Calculated properties

## Ti3TaMn4 (Fmmm)
DFT (PBEsol) results
density of states within about 0.4 eV of the Fermi level: 1.044 states/eV per atom
shear modulus (Hill average): 90.99 GPa
Young's modulus (Hill average): 239.1 GPa
highest zone-centre vibration of the computed cell: 303.9 cm⁻¹
energy relative to the Pmmm order: -4.391 meV/atom
Poisson's ratio (Hill average): 0.314

## PtVGeSi (P4mm)
HSE06 hybrid DFT results
density of states within about 0.2 eV of the Fermi level: 0.522 states/eV per atom

## Ta2Pt2AlIn (P-4m2)
HSE06 hybrid DFT results
formation energy: -0.7 eV/atom

## Li2KAsI6 (R-3)
DFT (PBEsol) results
remark: without LO-TO splitting
highest zone-center phonon: 264 cm-1

## Fe2Pd3Pt2Ni (Pmm2)
DFT-LDA results
remark: doubtful
density of states within about 0.2 eV of the Fermi level: 0.996 states/eV per atom

## CuAlSSe (I212121), +1% biaxial strain in the (010) plane
HSE06 hybrid DFT results
calculated smallest direct gap: 2.655 eV

## CdHg2Zn2Se5 (R3m)
r2SCAN meta-GGA results
calculated band gap: 0.3 eV

## C14H9I (Pnma), at 6 GPa
r²SCAN+D4+SOC results
volume: 9 Å³/atom
experimental value: C14H9I (Pnma) at ambient pressure: volume = 11.48 Å³/atom (293 K, diffraction)

## RbAuF4 (rubidium tetrafluoroaurate) (P4/mmm), at 10 GPa
HSE06 hybrid DFT results
density of states within about 0.2 eV of the Fermi level: 0.091 states/eV per atom

## Cr3FeS4 (I-42m)
TM results
magnetic moment: 1.4 μB/atom

## Cu2HgSnSe2S2 (Fmm2), -0.8% biaxial strain in the (001) plane
SevenNet-0 (machine-learned potential) results
volume: 24 Å³/atom

## Zr6IrBiSb (P-6)
DFT (PBEsol) results
volume: 22 Å³/atom